Simulation summary

Within vdW-DF, Ba1 La1 Pd2 Sb2 (space group P$\bar{3}$m1) is found to have a formation energy of -1.06 eV atom⁻¹. Within r²SCAN, Ba2 O6 Ru1 Sr1 (space group I4/m) ((001) biaxial strain, ε = -0.5%) (remark: not the ground state) is found to have a cell parameter a of 5.947 Å, a cell length c of 8.720 Å, a volumetric mass density of 6.023 g cm⁻³, a mean nearest-neighbor separation of 2.132 Å, a shortest Ru–neighbor distance in the first coordination shell of 1.901 Å and a distance from Ru to its farthest first-shell neighbor of 1.952 Å. Within PBEsol, Cr3 N2 (space group R$\bar{3}$m) (-0.8% uniaxial deformation along [1$\bar{1}$00]) is found to have an average volume per atom of 8.5 A^3/atom. Within HSE06, NbRu3 (space group I4/mmm) is found to have a mean density of states in a window of roughly ±0.2 eV centred on E$_F$ of 0.773 states/eV per atom and a Fermi velocity averaged over the Fermi surface of 6.108 10⁵ m/s. Ge2 Ni1 Pt1 Si2 (space group R$\bar{3}$m) (-1.2% uniaxial deformation along [0001]) was studied in LDA, where its mean density of states in a window of roughly ±0.2 eV centred on E$_F$ equals 0.335 states/eV per atom. Within HSE06, Bi1 Cs1 F6 Zn1 (space group P312) is found to have a m$_e$* of 1.01 mₑ. YCrF6 (space group R-3) (on the lattice of BiCrF6) was studied in r2SCAN+rVV10, where its largest single-site spin moment (m$_{max}$) equals 2.549 μB. Within r2SCAN+rVV10, Cr5 Ti1 (space group C2/m) (in the TiV$_5$ lattice) is found to have a mean density of states in a window of roughly ±0.2 eV centred on E$_F$ of 0.765 states/eV per atom. In experiments on C (Fd-3m), the static permittivity is 5.5 (diamond, 298 K). C (space group Fd$\bar{3}$m) was studied in PBEsol, where its static dielectric constant κ equals 5.8. As measured, KAlSiO4 (kaliophyllite) has a density of 2.61 g/cm³ (specific gravity). Within r²SCAN, KAlSiO4 (space group I-4) is found to have a cell parameter a of 5.323 Å, a cell length c of 7.594 Å, a volumetric mass density of 2.442 g cm⁻³, a mean nearest-neighbor separation of 1.803 Å, a shortest O–neighbor distance in the first coordination shell of 1.618 Å and a distance from O to its farthest first-shell neighbor of 1.744 Å. Within PET-OMat-S (machine-learned potential), Se1 Te3 Zr4 (space group I4mm) (remark: doubtful: it includes the strain energy of another functional's geometry) is found to have a formation energy of -0.96 eV atom⁻¹. In the lab, P1 Sr1 (P-62m) shows a volume of 28.14 Å³/atom (diffraction). Within PET-OMat-S (machine-learned potential), P1 Sr1 (space group Immm) is found to have an average volume per atom of 30.3 A^3/atom. Al2 Ca1 Se4 (space group I422) was studied in rVV10 (remark: doubtful: it includes the strain energy of another functional's geometry), where its formation energy equals -1.20 eV atom⁻¹. Within r²SCAN, Be1 Cd2 Te5 Zn2 (space group Imm2) is found to have a cell parameter a of 4.352 Å, a unit-cell edge length b of 4.352 Å, a cell length c of 31.50 Å, a volumetric mass density of 5.581 g cm⁻³ and a mean nearest-neighbor separation of 2.644 Å. Nb2 Ni3 (space group Immm) (in the Nb$_2$Pt$_3$ lattice) was studied in r²SCAN, where its lowest ω$_{opt}$(Γ) (< 0 if imaginary) equals 62.67 cm^-1. Within PBEsol, Ag1 Sb1 Se1 (space group C2/m) (in the AgSbTe lattice) (remark: doubtful: a control may not isolate what it is meant to, or may not be quite as described; without LO-TO splitting) is found to have a highest optical phonon frequency at Γ of 161 cm^-1.